InBi3S3Se3 [R3m, no. 160] was studied in r2SCAN+D4, where its calculated Eg (direct) equals 0.742 eV.

MnLiF5 [C2/c, no. 15] was studied in PBE+U, where its average volume per atom equals 13.8 Å3/atom.

Within DFT-HSE06, InScAl2N4 [P-42m] (on the lattice of InGaAl2N4) is found to have a calculated Eg (direct) of 4.017 eV.

MoCr2N3 [P-62m, no. 189] (50% unlike-species pairs, P-62m ordering) was studied in DFT-PBE, where its cell parameter a equals 4.769 Å, its cell length c equals 2.687 Å, its calculated density equals 7.590 g/cm³ and its average nearest-neighbor distance equals 2.071 Å.

Within DFT-HSE06, a 2D sheet of TiHfS2Se2 (remark: doubtful: the step to a band edge, which was taken from another method's bands, may not hold here) is found to have a VBM depth below vacuum of 5.78 eV.

GaAlCu2O4 [Imm2, no. 44] (-0.5% (001) biaxial strain) was studied in DFT-PBEsol (remark: doubtful), where its hole effective mass mh* harmonically averaged over directions equals 2.243 m_e.

Within PET-OMat-S (machine-learned potential), CdK4P2 [R-3m, no. 166] is found to have a ΔHf of -0.37 eV atom⁻¹.

HfSrCO [P3m1, no. 156] was studied in MACE-MPA-0 (machine-learned potential), where its ΔHf equals -1.51 eV atom⁻¹.

Within DFT-PBE, Ba3AsPO8 [R3m, no. 160] is found to have a hole effective mass mh* harmonically averaged over directions of 2.774 m_e.

Within PBE+D3(BJ), gray selenium (Se) (-0.8% (0001) biaxial strain) is found to have a calculated Eg (direct) of 0.429 eV. In experiments on unstrained Se (P3221), the smallest direct gap is 1.95 eV (at an unstated temperature).

Within rev-vdW-DF2, Bi2Sn2Te5 [R3m, no. 160] (lattice fixed to that of Ge2Bi2Te5) is found to have an average nearest-neighbor distance of 3.031 Å and a mean bond length between the Sn site and its 3 nearest neighbours of 2.969 Å.

Within DFT-PBEsol, rock-salt LaN [Fm-3m, no. 225] is found to have an average volume per atom of 18.1 Å3/atom. Experimentally, it has a volume of 18.30 Å³/atom (diffraction).

GeSi3O8 [Immm] was studied in MACE-MPA-0+D3(BJ) (machine-learned potential), where its average volume per atom equals 8.3 Å3/atom.

Within DFT-PBEsol, GaB2As3 [P3m1, no. 156] is found to have a DOS within ~0.4 eV of EF of 0.106 states/eV per atom.

TiSeTe [P-6m2] was studied in rev-vdW-DF2, where its cell parameter a equals 3.582 Å, its cell length c equals 13.17 Å, its calculated density equals 5.772 g/cm³, its average nearest-neighbor distance equals 2.686 Å, its minimum distance from Ti to its nearest neighbors equals 2.605 Å and its longest Ti–neighbour distance in the first coordination sphere equals 2.766 Å. As measured, TiSeTe (CdI2 type, P-3m1) has a density of 5.79 g/cm³ (X-ray diffraction).

Within DFT (LDA), ordered MoSe1.75Te0.25 [Cm, no. 8] is found to have a calculated bandgap energy of 0.00 eV.

Within DFT-HSE06, anti-bixbyite Be3P2 is found to have a calculated bandgap energy of 1.48 eV.

Within DFT-PBEsol, diamond-cubic Ge [Fd-3m, no. 227] (remark: without LO-TO splitting) is found to have a highest-frequency Γ mode without LO–TO splitting of 285 1/cm. When it is measured, the highest zone-centre phonon is 300.7 cm⁻¹ (diamond, single crystal, 298 K, Raman scattering).

Ga3In4P7 [R3m, no. 160] was studied in PET-OMat-S (machine-learned potential) (remark: without LO-TO splitting), where its highest-frequency Γ mode without LO–TO splitting equals 355 1/cm.

TlCuO2 [P6_3/mmc, no. 194] (at a pressure of 12 GPa) was studied in DFT-PBE, where its ΔH relative to P4/mmm equals 30.60 meV per atom.

Te2Ta2Se9 [Fdd2] was studied in PBE0, where its calculated bandgap energy equals 1.54 eV.

Ti2CaSrO6 [I-42m, no. 121] (-3% (001) biaxial strain) was studied in DFT-PBE, where its calculated bandgap energy equals 2.30 eV.

Within RPBE, W2Ta2S5Se3 [Cm, no. 8] ((100) in-plane biaxial strain of +4.5%, no out-of-plane cell relaxation) is found to have a DOS within ~0.4 eV of EF of 0.390 states/eV per atom.

Within DFT-r2SCAN, TiSn2Ba3O9 [P4/mmm, no. 123] (-1.6% (100) biaxial strain) is found to have an effective mass of electrons of 0.73 m_e.

Fe3Co2Ni [P4/mmm] (+2% uniaxial strain along [001]) was studied in DFT (LDA), where its strain averaged over the two transverse directions equals -0.935 %.

Within DFT (LDA), a 2D sheet of SbRhS4 is found to have an electron affinity (EA) of 5.71 eV.

Within DFT-r2SCAN, a 2D sheet of ordered Mo0.5W0.5S2 is found to have an electron affinity (EA) of 4.20 eV.

Mo2Hf [Fd-3m, no. 227] was studied in LDA+SOC, where its DOS within ~0.2 eV of EF equals 0.539 states/eV per atom.

Within DFT-PBEsol, InSc6N7 [R-3m, no. 166] is found to have a calculated bandgap energy of 0.17 eV.

Within DFT-PBEsol, trigonal Ti2C [R-3m, no. 166] is found to have an average volume per atom of 12.8 Å3/atom.

Within mBJ, Ti2HfSr3O9 [Cmmm, no. 65] (+2% (001) biaxial strain) is found to have a hole effective mass mh* harmonically averaged over directions of 1.605 m_e.

Within DFT-PBE, BiSnCuAu [P2/m, no. 10] (-1.6% strain applied along the [010] axis) is found to have a DOS within ~0.2 eV of EF of 0.410 states/eV per atom and an energy difference ΔE with respect to the unstrained lattice of 0.956 meV per atom.